{"compound": "ZnMgSr", "space_group": "P31m", "system": "neutral Mg self-interstitial (Mg_i), 27-atom supercell, referenced to the pure elements", "method": "hybrid DFT (HSE06)", "remark": "doubtful: it includes the strain energy of another functional's geometry", "formation energy [eV]": 1.44}
{"compound": "TiScMgS4", "space_group": "Imma", "system": "Sn substituting for Ti (Sn_Ti), 1 out of 4", "method": "PBEsol+DMFT", "largest lasting moment of a d shell in the paramagnet [μB]": 0.967, "largest instantaneous moment of a d shell [μB]": 1.561}
{"compound": "Pt4CoFe5", "space_group": "Pmmm", "method": "hybrid DFT (HSE06)", "computed band gap [eV]": 0.00}
{"compound": "MoVSb4", "space_group": "Cm", "system": "W substituting for Mo (W_Mo), 1 out of 6", "method": "hybrid DFT (HSE06)", "substitution energy [eV]": 0.72}
{"compound": "Mg2Cd2Se3Te", "space_group": "R3m", "system": "(11-20) surface, 8.7 Å film", "method": "DFT (PBEsol)", "surface energy [J/m2]": 0.36}
{"compound": "CdCa2O3", "system": "(001) film, ~10 Å thick ({110} of the parent cubic lattice), outermost Ca replaced by Mg", "method": "HSEsol", "electron affinity [eV]": 3.07}
{"compound": "AgBa2Si", "space_group": "R3m", "system": "(11-20) surface plane, 4.6 Å thin film", "method": "hybrid DFT (HSE06)", "remark": "doubtful", "density of states within about 0.2 eV of the Fermi level [states/eV per atom]": 0.550}
{"compound": "ScRu2P2", "space_group": "I4/mmm", "system": "(100) surface, 7.9 Å film", "method": "DFT (PBEsol)", "density of states within about 0.2 eV of the Fermi level [states/eV per atom]": 0.520}
{"compound": "AlGa2P3", "space_group": "Cc", "system": "neutral vacancy on the Al sublattice (V_Al), supercell size: 48 atoms", "method": "DFT (r2SCAN)", "remark": "doubtful: the moment doesn't fit the electron count, so bands are partly filled on this k-mesh", "net spin moment of the cell [μB]": 2.001, "largest spin moment on one atom [μB]": 0.383}
{"compound": "IrZnGa4", "space_group": "I4/mcm", "system": "neutral Zn vacancy, 24-atom cell, from the pure elements", "method": "vdW-DF", "remark": "doubtful: it includes the strain energy of another functional's geometry", "formation energy [eV]": 0.44}
{"compound": "Sc2Co3Cu2Au2", "space_group": "Fmm2", "method": "MACE-MPA-0 (machine-learned potential)", "volume [Å³/atom]": 14.7}
{"compound": "CrS2", "space_group": "R3m", "system": "sheet, layer count 4", "method": "HISS", "electron effective mass [m_e]": 0.50}
{"compound": "ScY2N3", "space_group": "Cmc21", "system": "neutral vacancy on the Y sublattice (V_Y), 36-atom supercell, referenced to the pure elements", "method": "DFT (PBEsol)", "formation energy [eV]": 9.02}
{"compound": "Bi2Sn3PdSr3", "space_group": "P31m", "system": "neutral vacancy on the Sn sublattice (V_Sn), 27-atom supercell, referenced to the pure elements", "method": "SevenNet-l3i5 (machine-learned potential)", "formation energy [eV]": 0.68}
{"compound": "Y2Ni3", "space_group": "Cmce", "method": "r2SCAN+rVV10", "density of states within about 0.2 eV of the Fermi level [states/eV per atom]": 0.680}
{"compound": "Fe3CaO5", "space_group": "Cmcm", "method": "HLE17", "density of states within about 0.4 eV of the Fermi level [states/eV per atom]": 0.337, "spin polarisation near the Fermi level [%]": -99.44, "largest spin moment on one atom [μB]": 3.925, "measured": "ordered moment 3.792 μB (for Fe, 5 K, neutron powder diffraction)"}
{"compound": "Zn3Mo", "space_group": "Pm-3m", "system": "(111) surface plane, 6.6 Å thin film", "method": "DFT (PBEsol)", "work function [eV]": 4.46}
{"compound": "ZrScN2", "space_group": "R-3m", "system": "(11-20) surface plane, 4.8 Å thin film", "method": "DFT (r2SCAN)", "surface energy [J/m2]": 3.13}
{"compound": "Pd7Sc3", "space_group": "P-1", "system": "Co substituting for Pd (Co_Pd) (site 4 of 4), 1 out of 21", "method": "DFT (r2SCAN)", "remark": "doubtful", "substitution energy [eV]": 1.37}
{"compound": "AlNiRuNb", "space_group": "I-4m2", "system": "(100) surface plane, 8.0 Å thin film", "method": "DFT (r2SCAN)", "surface energy [J/m2]": 2.40}
{"compound": "Pb3S2I2", "system": "(110) film, about 12 Å thick, orientation given in the ordered crystal's axes, with strontium in place of the outermost lead", "method": "DFT (r2SCAN)", "electron affinity [eV]": 3.81}
{"compound": "Ba2GaSe", "space_group": "Cmcm", "system": "(100) surface, 9.4 Å film", "method": "vdW-DF-C09", "density of states within about 0.2 eV of the Fermi level [states/eV per atom]": 0.637}
{"compound": "Ag3Y3Cd4Mg2", "space_group": "Imm2", "method": "DFT (PBEsol)", "formation energy [eV/atom]": -0.28}
{"compound": "Al2AgCuPtRhTi2", "space_group": "I-4", "method": "PET-OMat-S (machine-learned potential)", "formation energy [eV/atom]": -0.61}